HgScAu (P-62m)
functional: PET-OMat-S (machine-learned potential)
remark: without LO-TO splitting
highest Γ-point phonon frequency: 169 cm-1

tetragonal Ca2ZrS2Se2 (I4/mmm, no. 139)
functional: PET-OMat-S (machine-learned potential)
remark: without LO-TO splitting
highest Γ-point phonon frequency: 385 cm-1

orthorhombic Ni5In2 (Cccm, no. 66)
functional: DFT-PBEsol
remark: without LO-TO splitting
highest Γ-point phonon frequency: 282 cm-1

trigonal ScAlSi2 (P-3m1, no. 164)
functional: DFT-PBEsol
remark: without LO-TO splitting
highest Γ-point phonon frequency: 423 cm-1

orthorhombic Cu2Ga4AsPSe4 (C222, no. 21)
functional: PET-OMAD-S (machine-learned potential)
remark: without LO-TO splitting
highest Γ-point phonon frequency: 346 cm-1

rhombohedral CuInSe2 (R-3m, no. 166)
functional: DFT-PBEsol
remark: without LO-TO splitting
highest Γ-point phonon frequency: 164 cm-1
experimental value: CuInSe2 (I-42d): highest zone-centre phonon = 212 cm⁻¹ (unpolarised far-infrared reflectivity)

monoclinic Ba2BiSb3Se8 (Cm, no. 8)
functional: MACE-MPA-0+D3(BJ) (machine-learned potential)
remark: without LO-TO splitting
highest Γ-point phonon frequency: 217 cm-1

tetragonal TiCo2Sn (P4/mmm, no. 123), (001)-plane biaxial strain: +1%
functional: MACE-MPA-0 (machine-learned potential)
remark: without LO-TO splitting
highest Γ-point phonon frequency: 256 cm-1

tetragonal CdTiGa2 (P4/mmm, no. 123)
functional: PET-MAD-S 1.6 (machine-learned potential)
remark: without LO-TO splitting
highest Γ-point phonon frequency: 232 cm-1

tetragonal Mn2Ir4TlAl (P4/mmm, no. 123)
functional: rVV10
remark: not the ground state; without LO-TO splitting
highest Γ-point phonon frequency: 336 cm-1

hexagonal MnAl6Ge2 (P-62m, no. 189)
functional: DFT-HSE06
remark: without LO-TO splitting
highest Γ-point phonon frequency: 332 cm-1

triclinic C13H12N2O2 (P-1, no. 2), at a pressure of 2 GPa
functional: PET-OMat-S+D3(BJ) (machine-learned potential)
remark: without LO-TO splitting
highest Γ-point phonon frequency: 3150 cm-1

AlCu5 (P2/m)
functional: DFT-PBEsol
remark: without LO-TO splitting
highest Γ-point phonon frequency: 322 cm-1

tetragonal La2LuAg (I4/mmm, no. 139)
functional: MACE-MPA-0 (machine-learned potential)
remark: without LO-TO splitting
highest Γ-point phonon frequency: 102 cm-1

Ba2PdNiSb2 (P-6m2)
functional: DFT-PBEsol
remark: without LO-TO splitting
highest Γ-point phonon frequency: 211 cm-1

orthorhombic CIN (Pmmn, no. 59)
functional: SevenNet-l3i5+D3(BJ) (machine-learned potential)
remark: doubtful: it relaxed to a cell whose proportions differ from the given one's by over 8%; without LO-TO splitting
highest Γ-point phonon frequency: 2169 cm-1
experimental value: CIN (R3m): highest zone-centre phonon = 2172 cm⁻¹ (78 K, Raman)

hexagonal Ti4InC2O (P-6m2, no. 187)
functional: DFT-HSE06
remark: without LO-TO splitting
highest Γ-point phonon frequency: 686 cm-1

tetragonal Zr2FeCo (P4/mmm, no. 123)
functional: MACE-MPA-0 (machine-learned potential)
remark: without LO-TO splitting
highest Γ-point phonon frequency: 211 cm-1

cubic LiAg3HfTe4 (P-43m, no. 215)
functional: DFT-PBEsol
remark: without LO-TO splitting
highest Γ-point phonon frequency: 254 cm-1

tetragonal SrMgZnSi2 (P42/mmc, no. 131)
functional: PET-OMat-S (machine-learned potential)
remark: without LO-TO splitting
highest Γ-point phonon frequency: 380 cm-1

orthorhombic CTe2 (Pbcn, no. 60), at a pressure of 0.5 GPa
functional: HSE06+D3
remark: without LO-TO splitting
highest Γ-point phonon frequency: 1144 cm-1

tetragonal Sr5Bi2OTe (P4/mmm, no. 123)
functional: SevenNet-0 (machine-learned potential)
remark: without LO-TO splitting
highest Γ-point phonon frequency: 262 cm-1

orthorhombic Ta3C (Cmcm, no. 63)
functional: PET-OMat-S (machine-learned potential)
remark: without LO-TO splitting
highest Γ-point phonon frequency: 473 cm-1

cubic Ba2NbIrO6 (Fm-3m, no. 225)
functional: DFT-PBEsol
remark: without LO-TO splitting
highest Γ-point phonon frequency: 780 cm-1

tetragonal Li3BiO4 (I-42m, no. 121)
functional: PET-OMat-S (machine-learned potential)
remark: without LO-TO splitting
highest Γ-point phonon frequency: 575 cm-1

tetragonal Ru8Ag (I4/mmm, no. 139)
functional: PET-OMat-S (machine-learned potential)
remark: without LO-TO splitting
highest Γ-point phonon frequency: 268 cm-1

Cr2Ir3Cu (P4/mmm)
functional: SevenNet-0 (machine-learned potential)
remark: without LO-TO splitting
highest Γ-point phonon frequency: 245 cm-1

U2OsC2 (I4/mmm)
functional: DFT-PBEsol
remark: without LO-TO splitting
highest Γ-point phonon frequency: 636 cm-1

rock-salt CrC, (001)-plane biaxial strain: -2%
functional: DFT-r2SCAN
remark: doubtful; without LO-TO splitting
highest Γ-point phonon frequency: 527 cm-1

tetragonal FePdCu2 (I-4m2, no. 119)
functional: DFT (LDA)
remark: without LO-TO splitting
highest Γ-point phonon frequency: 265 cm-1

orthorhombic MgTiHgGa (Pmmm, no. 47)
functional: PET-OMat-S (machine-learned potential)
remark: without LO-TO splitting
highest Γ-point phonon frequency: 276 cm-1

hexagonal MnCoGe (P-62m, no. 189)
functional: PET-OMat-S (machine-learned potential)
remark: without LO-TO splitting
highest Γ-point phonon frequency: 310 cm-1